Simulation summary

Crystal & Symmetry & Case & Functional & Remark & Result & lab value \\
\hline
NaBaHgBi & F-43m & (110) surface, 14.1 Å film & mBEEF & - & ionization energy 3.56 eV & - \\
Fe3Ni5 & R3m & (11-20) surface, 3.7 Å film & PBEsol & - & electron work function 4.42 eV & - \\
wurtzite-derived Zn2PN3 & - & - & M11 & - & computed width of the largest electronic gap close to E_F 9.981 eV; computed ε(lowest unoccupied) − ε(highest occupied) 9.981 eV & band gap = 3.7 eV (powder, diffuse reflectance) \\
MgLaRh4 & F-43m & - & LAK & - & average DOS within approximately ±0.4 eV of the Fermi level 0.884 states/eV per atom & - \\
Pt2PdGe4(11-20) surface & R-3m & film 4.0 angstroms in thickness & HSE06 & - & electron work function 4.62 eV & - \\
CuAlSeTe & Cc & - & LDA & - & m_e* 0.10 m_e & - \\
ScNi2B & P3212 & point defect Co_Ni, sublattice concentration 1/18 & HSE06 & doubtful: it includes the strain energy of another functional's geometry & substitution energy 0.84 eV & - \\
Tl3In5Te4 & P3m1 & - & PET-OMAD-S (machine-learned potential) & - & volume 31.1 A^3/atom & - \\
Y5GeTe4 & I4/m & - & PET-OMAD-S (machine-learned potential) & - & lowest zone-center optical phonon frequency (negative if imaginary) 40.81 cm⁻¹ & - \\
Hf2RuSi2 & C2/m & - & HSE06 & doubtful: it includes the strain energy of another functional's geometry & enthalpy of formation -0.99 eV per atom & - \\
Ag4PtCu3 & C2/m & - & EAM (force field) & - & bulk modulus B 134 GPa & - \\
Hf2W10Mo9C21 & P-62m & far pair & r²SCAN & - & average DOS within approximately ±0.4 eV of the Fermi level 0.296 states/eV per atom & - \\
MgPd3Au3(0001) surface & P63/m & film 9.3 angstroms in thickness & r2SCAN+D3(BJ)-ATM & - & average DOS within approximately ±0.2 eV of the Fermi level 0.250 states/eV per atom & - \\
VCoGe & Pnma & - & r2SCAN+rVV10 & - & volume 12.5 A^3/atom & - \\
AgGeSiP3(010) surface & Cm & film 3.8 angstroms in thickness & r²SCAN & - & mean distance to the closest neighbouring atom 2.240 Å; film thickness measured between the outermost atomic centers 2.462 Å; shortest interatomic distance 2.171 Å & - \\
purple plague (AuAl2) & - & - & PBEsol+D3 & - & average DOS within approximately ±0.4 eV of the Fermi level 0.293 states/eV per atom & - \\
TiBi4 & C2/c & - & HISS & - & computed band gap E_g 0.00 eV & - \\
CrB-type nickel monoboride & - & - & r2SCAN+rVV10 & - & average DOS within approximately ±0.4 eV of the Fermi level 0.288 states/eV per atom & - \\
Ni2AgCuIn8 & P422 & - & MACE-MPA-0 (machine-learned potential) & - & enthalpy of formation -0.06 eV per atom & - \\
Y5Ge3 & P63/mcm & point defect Sc_Y (8-fold site), sublattice concentration 1/20 & optB88-vdW & - & average DOS within approximately ±0.4 eV of the Fermi level 0.643 states/eV per atom & - \\
ScGa3Al2N6 & P-4m2 & neutral point defect V_Ga (site 1 of 2), simulation box of 48 atoms & HSE06 & doubtful: the cell, or its vacuum, may be too small for this result & computed width of the largest electronic gap close to E_F 1.093 eV; computed ε(lowest unoccupied) − ε(highest occupied) 1.093 eV; total magnetic moment per cell 1 Bohr magnetons; maximum site-projected spin moment 0.406 Bohr magnetons & - \\
ZrPd2In & - & (110)-oriented film, ~9 Å thick, outermost In replaced by Sn & PBEsol & - & average DOS within approximately ±0.2 eV of the Fermi level 0.759 states/eV per atom & - \\
Fe2Co3(10-11) surface & R-3m & film 8.5 angstroms in thickness & MACE-MPA-0 (machine-learned potential) & not the ground state & γ_surf 2.40 J m-2 & - \\
Tl2PtBr4 & P4/mmm & - & HSE06 & - & computed band gap E_g 2.33 eV & - \\
Ba3Fe2InO9 & P-3m1 & neutral point defect V_Fe, simulation box of 30 atoms & MS-B86bl & - & average DOS within approximately ±0.4 eV of the Fermi level 0.371 states/eV per atom; maximum site-projected spin moment 2.456 Bohr magnetons & - \\
Sc2As & P-62m & neutral point defect V_As (site 1 of 2), 27-atom cell, Sc-rich growth conditions & PET-OMat-S (machine-learned potential) & - & formation enthalpy 0.83 eV & - \\
W2MoVSe8 & Pmm2 & point defect Sb_W (site 2 of 2), sublattice concentration 1/4 & rVV10 & - & substitution energy 3.93 eV & - \\
VPd5As & P4/mmm & Ag substituting for Pd (11-fold site), 1 in 20 & PBEsol & - & substitution energy 1.16 eV & - \\
Sr3Cu4Al2 & C2/m & - & PBEsol & - & bulk modulus B 50 GPa & - \\
Hf2Zn & I4/mmm & point defect Ti_Hf, sublattice concentration 1/18 & r2SCAN+SOC & doubtful: it includes the strain energy of another functional's geometry & substitution energy 0.15 eV & - \\
body-centered tetragonal gallium(110) surface & - & film 9.9 angstroms in thickness & r²SCAN & - & average DOS within approximately ±0.2 eV of the Fermi level 0.423 states/eV per atom & - \\
ZrSnS2Se2 & Pmn21 & - & PET-OMat-S+D3(BJ) (machine-learned potential) & - & bulk modulus B 35 GPa & - \\